DFT results

When ordered Sn$_{0.75}$Ge$_{0.25}$O$_2$ (#65) (ε_[001] = -3%, uniaxial) is calculated with DFT (PBE), the hole mass (harmonic mean over directions) is 1.522 m_e, the energy relative to the unstrained cell is 11.11 meV/atom and the uniaxial stress, positive in tension is -10.13 GPa.

We ran r2SCAN meta-GGA on Cu$_2$ZnGeTe$_4$ (#121) (ε_[001] = -1.5%, uniaxial) and found that its lowest optical phonon at the zone centre (negative if imaginary) is 54.76 cm⁻¹.

When ordered TiSi$_{0.5}$Ge$_{1.5}$ (#5) (ε_[001] = +1%, uniaxial) is calculated with r2SCAN meta-GGA, the longest distance from Ge to its first shell of neighbours is 2.876 Å and the mean transverse strain is -0.231 %.

When CoV$_2$ (#225) is calculated with RPBE, the formation energy is 0.4 eV/atom.

We ran r2SCAN meta-GGA on wurtzite aluminum antimonide (ε_[0001] = -1.5%, uniaxial) (remark: without LO-TO splitting) and found that its highest zone-center phonon is 330 cm-1. In experiments on unstrained AlSb (F-43m), the highest zone-centre phonon is 319 cm⁻¹ (infrared reststrahlen reflectivity).

We ran DFT (PBE) on Mg3CdHgSSe4 (Pm) (+2.4% biaxial strain in the (001) plane, other dimensions held) and found that its electron effective mass is 0.10 m_e.

We ran DFT (PBE) on In$_3$As$_2$Sb (#119) and found that its formation energy is -0.2 eV/atom.

We ran MACE-MPA-0 (machine-learned potential) on CuCo$_4$AlSe$_8$ (#216) (ε_[111] = -1.5%, uniaxial) and found that its energy relative to the unstrained cell is 1.483 meV/atom and its uniaxial stress, positive in tension is -1.701 GPa.

When NaBeSb (#194) is calculated with r2SCAN meta-GGA, the volume is 23 Å³/atom. Measurements on NaBeSb (P63/mmc) find a volume of 23.10 Å³/atom (diffraction).

We ran MACE-MPA-0+D3(BJ) (machine-learned potential) on ordered Mg$_{0.5}$Zn$_{0.5}$Cl$_2$ (#12) (under biaxial strain of -0.8% in the (100) plane) and found that its energy relative to the unstrained cell is 0.861 meV/atom and its mean in-plane stress, positive in tension is -0.802 GPa.

When ZnTa2O6 (P42/mnm) is calculated with PW91+U, the electron effective mass is 0.93 m_e.

We ran GFN1-xTB (tight binding) on ordered In$_{0.4}$Ga$_{0.4}$Al$_{0.2}$As (#160) (under biaxial strain of +3% in the (0001) plane) and found that its energy relative to the unstrained cell is 12.89 meV/atom and its mean in-plane stress, positive in tension is 2.730 GPa.